DFT-HSE06 predicts that trigonal ZrMo2O8 [P-3m1, #164] has a V/N of 17.7 A^3/atom. In the lab, ZrMo2O8 (C2/c) shows a volume of 13.00 Å³/atom (diffraction).